With GGA-PBE, we obtain for CdZn5O6 in Cm a volume of 13.0 Å³/atom. Calculations on WMo3Se8 in Imm2 (ε_biax = -0.8% in the (010) plane) with PBE+D3(BJ) yield a volume of 19.5 Å³/atom. Calculations on TiHf2ZrSi4 in Pmmm with GGA-PBEsol yield a volume of 16.4 Å³/atom. Calculations on Cu12Sn3Sb in Pmm2 (ε_biax = +0.75% in the (001) plane) with PET-OMat-S (machine-learned potential) yield a volume of 14.7 Å³/atom. Calculations on BaNi2As2 in C2/m (ε_biax = +1.2% in the (001) plane) with GGA-PBEsol yield a volume of 19.7 Å³/atom. With GGA-PBE, we obtain for Hf3TiO8 in I-42m a volume of 10.9 Å³/atom. Calculations on wurtzite cadmium selenide in P63mc with DFT-LDA yield a volume of 27.0 Å³/atom. Experimentally, it has a volume of 28.05 Å³/atom (diffraction). Calculations on CsNaSe in P4/nmm with r²SCAN yield a volume of 33.8 Å³/atom. In the lab, it shows a volume of 33.56 Å³/atom (diffraction). With GGA-PBEsol, we obtain for LiAgSe in F-43m a volume of 19.3 Å³/atom. Calculations on Ta3WHfC5 in Imm2 with GGA-PBEsol yield a volume of 11.0 Å³/atom. With SevenNet-l3i5 (machine-learned potential), we obtain for IrPd2NiGe2 in P-4m2 a volume of 15.0 Å³/atom. Calculations on TiSi2C2Sn in P3m1 with MACE-MPA-0 (machine-learned potential) yield a volume of 14.0 Å³/atom.